First-principles data

cubic SrSnO3 in Pm-3m
functional: DD-r2SCANH with spin-orbit coupling
calculated band gap: 4.5 eV
experiment: SrSnO3 (Pnma): band gap = 3.9 eV (powder, 295 K, UV-Vis-NIR reflectance)

SrLa8Co4 in I4/m, no. 87
functional: r2SCAN meta-GGA
ratio of the second-greatest to the greatest of the three principal plasma energies: 0.70
share of sunlight that a flat surface absorbs: 40 %
transmittance of daylight through a film 10 nm thick: 24 %
plasmonic quality −ε1/ε2 at 633 nm: 0.18
reflectance at 633 nm: 57 %
contrast of the reflectance between polarisations at 633 nm: 8 points

alpha-gallia in R-3c, no. 167
functional: r2SCAN meta-GGA
lattice thermal conductivity along a at 300 K by the Boltzmann equation in r2SCAN: 14.18 W/(m K)
lattice thermal conductivity along b at 300 K by the Boltzmann equation in r2SCAN: 14.18 W/(m K)
lattice thermal conductivity along c at 300 K by the Boltzmann equation in r2SCAN: 16.97 W/(m K)
free path beyond which half of the heat is carried at 300 K by the Boltzmann equation in r2SCAN: 60.3 nm
mean lattice thermal conductivity with one isotope of each element at 300 K by the Boltzmann equation in r2SCAN: 15.23 W/(m K)
share of the heat-carrying phonons' scattering that is by four-phonon collisions at 300 K by the Boltzmann equation in r2SCAN: 5.0 %
experiment: Ga2O3 (β, C2/m): thermal conductivity = 0.2 W/(cm K)

MgCrF6 in R-3, no. 148
functional: r2SCAN meta-GGA
volume: 12 Å³ per atom
experiment: volume = 12.29 Å³/atom (diffraction)

Ge2Te3 in C2/c, no. 15
functional: r2SCAN meta-GGA
volume: 36 Å³ per atom

La3Ag2Zn2Si4(110) surface in Immm, no. 71
functional: r2SCAN meta-GGA
surface energy: 1.2 J/m²

WSi(210) surface in P213, no. 198
functional: r2SCAN meta-GGA
surface energy: 2.5 J/m²

Mg2SeS in P-4m2, no. 115
functional: Boltzmann equation in r2SCAN
share of the lattice thermal conductivity that is tunnelling between modes at 300 K by the Boltzmann equation in r2SCAN: 0.32 %
ratio of the best direction's lattice thermal conductivity to the worst's at 300 K by the Boltzmann equation in r2SCAN: 1.29
lattice thermal conductivity in its worst direction at 300 K by the Boltzmann equation in r2SCAN: 17.10 W/(m K)
mean width of the phonons, as a share of their frequency, at 300 K by the Boltzmann equation in r2SCAN: 0.71 %
mean lattice thermal conductivity at 300 K by the Boltzmann equation in r2SCAN: 20.39 W/(m K)

Na5SiAs3 in P21/c
functional: HSE06 hybrid DFT
calculated least direct gap: 1.59 eV
density: 2.97 g/cm³
energy above competing phases: -41 meV/atom

rubidium polyphosphate (RbPO3) in Pna21, no. 33
functional: HSE06+D3
calculated least direct gap: 7.00 eV
density: 3.16 g/cm³

Bi4Mn3ScO12 in C2, no. 5
functional: r2SCAN meta-GGA
density: 8.09 g/cm³
energy above competing phases: 41 meV/atom
cohesive energy: 4.73 eV/atom

Nb2Se in C2/m, no. 12
functional: r2SCAN meta-GGA
plasma energy in r2SCAN: 2.45 eV
resistivity at 300 K of a square wire 8 nm wide in r2SCAN: 110.2 μΩ cm
phonon-limited resistivity at 77 K by Ziman's formula in r2SCAN: 16.43 μΩ cm
Drude lifetime of the electrons at 300 K: 7.38 fs
rise of the phonon-limited resistivity with temperature at 300 K in r2SCAN: 0.364 % per K
ratio of the highest to the lowest resistivity by direction in r2SCAN: 1.58